{"formula": "C14 Laves phase KNa₂", "xc": "mTASK", "density of states N(E) averaged over approximately EF ± 0.4 eV [states/eV per atom]": 0.474}
{"formula": "Hf2CrN3", "sg": "Immm", "case": "(010) surface, 8.9 Å film", "xc": "DFT-PBEsol", "net magnetization [μB per atom]": 0.39}
{"formula": "Ca₂LaAl₉", "sg": "No. 166", "case": "substitutional Hf on the Ca site, 1 out of 8", "xc": "DFT-PBEsol", "density of states N(E) averaged over approximately EF ± 0.4 eV [states/eV per atom]": 0.452}
{"formula": "ScMn₂C₂", "sg": "No. 70", "xc": "MACE-MPA-0 (machine-learned potential)", "volume [Å³ per atom]": 10.6}
{"formula": "VW3", "sg": "Fm-3m", "case": "(110) surface, 8.8 Å film", "xc": "DFT-HSE06", "remark": "doubtful: it includes the strain energy of another functional's geometry", "γ_surf [J/m^2]": 3.63}
{"formula": "Ba₂SeH₂", "sg": "No. 139", "xc": "DFT-PBEsol", "volume [Å³ per atom]": 23.4}
{"formula": "WCr₃Al₂C₂", "sg": "No. 156", "case": "(11-20) surface plane, 7.2 Å thin film", "xc": "DFT-r2SCAN", "remark": "doubtful", "γ_surf [J/m^2]": 2.18}
{"formula": "Fe₂Al", "sg": "No. 141", "case": "(110) surface plane, 6.3 Å thin film", "xc": "DFT-HSE06", "density of states N(E) averaged over approximately EF ± 0.2 eV [states/eV per atom]": 0.343, "near-EF spin polarization [%]": 3.46, "largest on-site spin moment [Bohr magnetons]": 3.160}
{"formula": "PbCd₃Se₂Te₂", "sg": "No. 38", "case": "(010) surface plane, 10.1 Å thin film", "xc": "DFT (LDA)", "calculated minimum vertical band gap [eV]": 1.494}
{"formula": "Ti₂Ag₅", "sg": "No. 139", "xc": "DFT-PBEsol", "lowest zone-center optical phonon frequency (negative if imaginary) [cm-1]": 59.40}
{"formula": "Mg₃Y₂", "sg": "No. 123", "case": "neutral Mg vacancy (site 4 of 4), 40-atom supercell", "xc": "DFT-r2SCAN", "average displacement of first-nearest-neighbor atoms away from the defect site [angstrom]": -0.076, "maximum host-atom displacement [angstrom]": 0.090}
{"formula": "Ni", "sg": "Fm-3m", "xc": "DFT-r2SCAN", "density of states N(E) averaged over approximately EF ± 0.4 eV [states/eV per atom]": 1.214, "near-EF spin polarization [%]": -76.41, "largest on-site spin moment [Bohr magnetons]": 0.752, "expt.": "ordered moment 0.6 μB (for Ni, reduced to saturation at 0 K)"}
{"formula": "CsCl2", "sg": "I4/mmm", "case": "Sr substituting for Cs, 1 in 10", "xc": "r2SCAN+D4", "remark": "doubtful: the cell's symmetry or starting geometry may have kept it from a lower structure", "ΔE_sub [eV]": -2.60}
{"formula": "InNbO4", "sg": "P2/c", "case": "Gd substituting for Nb, 1 in 4", "xc": "DFT-r2SCAN", "remark": "doubtful: it includes the strain energy of another functional's geometry", "ΔE_sub [eV]": 4.27}
{"formula": "SnGaF₅", "sg": "No. 15", "case": "substitutional Au on the Sn site, 1 out of 4", "xc": "SevenNet-l3i5 (machine-learned potential)", "ΔE_sub [eV]": 4.31}
{"formula": "Sc₂InSe", "sg": "No. 166", "case": "substitutional Ga on the In site, 1 out of 7", "xc": "DFT (LDA)", "density of states N(E) averaged over approximately EF ± 0.4 eV [states/eV per atom]": 0.516}
{"formula": "Hf₃Pd₃Bi₂Sb", "sg": "No. 174", "xc": "PET-OMat-S (machine-learned potential)", "ΔEf [eV per atom]": -0.32}
{"formula": "Na4InBr5", "sg": "I4/m", "xc": "SevenNet-l3i5 (machine-learned potential)", "ΔEf [eV per atom]": -1.46}
{"formula": "Rb2CaSn2Se4", "sg": "C2/m", "case": "(010) surface, 8.3 Å film", "xc": "DFT-HSE06", "calculated minimum vertical band gap [eV]": 1.761}
{"formula": "Pd₂Au₂AgCu₂", "sg": "No. 12", "case": "neutral Au vacancy, 28-atom simulation cell, with respect to the elemental phases", "xc": "MS0", "remark": "doubtful: it includes the strain energy of another functional's geometry", "defect formation enthalpy ΔHf [eV]": 1.55}
{"formula": "Sr2Ir", "case": "(110) film, about 8 Å thick, with Rh for the outermost Ir", "xc": "PBEsol+SOC", "density of states N(E) averaged over approximately EF ± 0.2 eV [states/eV per atom]": 0.868}
{"formula": "VPd₂", "sg": "No. 71", "case": "(100) surface plane, 12.1 Å thin film", "xc": "DFT-PBEsol", "γ_surf [J/m^2]": 2.35}
{"formula": "Pb2CdSe2Te", "sg": "P-3m1", "case": "(10-10) surface, 11.1 Å film", "xc": "WC", "remark": "doubtful: it includes the strain energy of another functional's geometry", "γ_surf [J/m^2]": 0.42}
{"formula": "Lu₂O₃", "sg": "No. 167", "case": "substitutional N on the O site, 1 out of 18", "xc": "DD-RSH-CAM", "calculated energy separation between the highest filled and lowest empty states [eV]": 4.000, "total spin magnetic moment of the cell [Bohr magnetons]": 1, "largest on-site spin moment [Bohr magnetons]": 0.566}